At the hybrid DFT (HSE06) level, a La2Hf2O5Se2(101) slab (space group I4/mmm) (12.0-Å-thick slab) shows an ionization energy of 4.42 eV.
At the hybrid DFT (HSE06) level, a neutral Te vacancy (site 7 of 7) in MgCd5ZnTe7 (space group R3m) (42-atom cell) shows a calculated widest gap near the Fermi level of 1.603 eV and a calculated gap between filled and empty levels of 1.603 eV.
According to SevenNet-l3i5 (machine-learned potential), Sc2NbSi2 (space group P4/mbm) has a lowest optical phonon at the zone centre (negative if imaginary) of 105.4 cm⁻¹.
At the MACE-MPA-0 (machine-learned potential) level, a neutral Sr vacancy (12-fold site) in BaSr2Zn (space group P4mm) (32-atom cell, from the pure elements) shows a formation energy of 0.68 eV.
At the DFT (PBEsol) level, a Ta atom occupying a Zr lattice site in Hf6Zr2Mn (space group P-62m) (1 of 6 replaced) shows a density of states within about 0.4 eV of the Fermi level of 1.131 states/eV per atom.
At the hybrid DFT (HSE06) level, Cd substituting for Pd in Y2CoPdC (space group P4/mmm) (1 in 6) shows a substitution energy of 1.23 eV.
According to hybrid DFT (HSE06), the (0001) surface of GeSi5 (space group R32) (12.7 Å film, hydrogen-capped) has a calculated smallest direct gap of 1.784 eV and a surface energy relative to the bulk and H2 molecules of 0.130 J/m².
According to DFT (r2SCAN), ordered Ba0.5Sr1.5Cu (space group C2/m) has a lattice constant a of 19.35 Å, a lattice constant b of 4.389 Å and a lattice constant c of 14.13 Å.
At the GLLB-SC level, the (110) facet of aluminum selenide (Al2Se3) (space group Imm2) (18.1-Å-thick slab) shows a calculated band gap of 3.98 eV. Experiment gives bulk Al2Se3 (α) a band gap of 3.1 eV.
At the DFT (r2SCAN) level, a Re atom occupying a Ti lattice site in Ti4Co7Ge6 (space group Im-3m) (1 of 8 replaced) shows a lattice constant a of 7.585 Å, a mean distance from the doped site to its 12 nearest neighbours of 2.701 Å and a change in volume per atom of -0.232 %.
According to PET-OMAD-S (machine-learned potential), neutral antisite Zn on the Mg sublattice in ordered Mg0.2Zn0.8 (space group C2/m) (30-atom supercell, Zn-rich conditions) has a formation energy of 0.09 eV.
At the DFT (r2SCAN) level, Pt4Cu2Al9 (space group P-1) shows a density of states within about 0.4 eV of the Fermi level of 0.203 states/eV per atom.
According to hybrid DFT (HSE06), the (100) surface of BaCo2Si2 (space group I4/mmm) (7.8 Å film) has a work function of 2.81 eV.
According to DFT-LDA, Ce substituting for Nb in 2H-NbS2 (space group P63/mmc) (25% Ce) has a density of states within about 0.4 eV of the Fermi level of 0.681 states/eV per atom.
At the DFT (PBEsol) level, Ba2PdS (space group Imma) shows a volume of 32.2 Å³ per atom.
According to DFT (r2SCAN), a Ta3W2Mo(110) slab (space group P4/mmm) (9.1-Å-thick slab) has a work function of 4.79 eV.
At the r2SCAN+D4 level, KBiTe2 (space group R-3m) shows a calculated band gap of 1.44 eV.
According to HSEsol, a neutral Rh monovacancy in CdRh2O4 (space group Fd-3m) (28 atoms/cell) (remark: doubtful: a hybrid seldom loses a moment, so this one has probably kept a false state from its start) has a calculated widest gap near the Fermi level of 0.891 eV, a calculated gap between filled and empty levels of 0.000 eV, a net spin moment of the cell of 0.000 μB and a largest spin moment on one atom of 0.289 μB.
According to HSEsol, a Mg4Pt2Ag(10-11) slab (space group R-3m) (11.5-Å-thick slab) (remark: doubtful) has a density of states within about 0.2 eV of the Fermi level of 0.308 states/eV per atom.
At the MS1 level, the (0001) facet of palladium (Pd) (space group R-3m) (6.8-Å-thick slab) shows a work function of 5.23 eV. As measured, Pd (Fm-3m) has a work function of 5.22 eV (polycrystal, photoelectric effect).
According to hybrid DFT (HSE06), VCoSi (space group P6_3mc) has a calculated band gap of 0.00 eV.
At the DFT (PBEsol) level, a (100)-oriented film of RbCaSb (thickness ~11 Å, Sr replacing the outermost Ca atoms) shows an electron affinity of 2.05 eV.
According to HISS+SOC, a La2Ni3Si2(110) slab (space group C2/m) (10.4-Å-thick slab) has a calculated band gap of 0.00 eV.
At the DFT (r2SCAN) level, Pd3Ni (space group P4/mmm) shows a density of states within about 0.4 eV of the Fermi level of 0.989 states/eV per atom, a spin polarisation near the Fermi level of -50.44 % and a largest spin moment on one atom of 1.097 μB.
According to r2SCAN+D3(BJ), a LaRhIn(10-10) slab (space group P-62m) (13.1-Å-thick slab) has a work function of 2.78 eV.
According to DFT (r2SCAN), Pd2InSb (space group P2_1/c) has a volume of 19.5 Å³ per atom.
According to DFT (r2SCAN), a ScRuPtSn(100) slab (space group I-4m2) (10.7-Å-thick slab) has a calculated band gap of 0.00 eV.
According to SevenNet-0 (machine-learned potential), a La6Co2N(010) slab (space group C2/m) (5.7-Å-thick slab) has a surface energy of 0.32 J/m².
According to r2SCAN+SOC, a Ti5WRu4(110) slab (space group P4/mmm) (8.6-Å-thick slab) (remark: doubtful: it includes the strain energy of another functional's geometry) has a surface energy of 2.83 J/m².
According to hybrid DFT (HSE06), neutral N in an interstitial position in CrNi14Cu (space group P4/mmm) (32 atoms/cell) (remark: doubtful: the cells may be in different spin or electronic states, so their differences needn't come from the stated change) has a net spin moment of the cell of 28.87 μB and a largest spin moment on one atom of 3.223 μB.
At the hybrid DFT (HSE06) level, a La atom occupying a Sc lattice site (site 2 of 2) in scandium(III) sulfide (Sc2S3) (space group Fddd) (1 of 16 replaced) shows a calculated widest gap near the Fermi level of 2.080 eV and a calculated gap between filled and empty levels of 2.080 eV. Experimentally, Sc2S3 (Fddd) has an optical gap of 2.53 eV (at an unstated temperature, by diffuse reflectance, on a powder).
At the DFT (r2SCAN) level, a Cu3Al2(10-11) slab (space group R-3m) (4.7-Å-thick slab) shows a mean distance to the nearest neighbour of 2.468 Å, a distance between the film's outermost nuclei of 3.624 Å and a shortest distance between two atoms of 2.447 Å.